DFT results

We ran r²SCAN on HfGa (P4/mmm, no. 123) (without spin polarization) and found that its atomic volume is 18.1 Å3/atom. Experimentally, HfGa (Pbcm) has a volume of 18.35 Å³/atom (diffraction).
When Ti2GeN (P63/mmc) is calculated with r²SCAN, the atomic volume is 12.7 Å3/atom.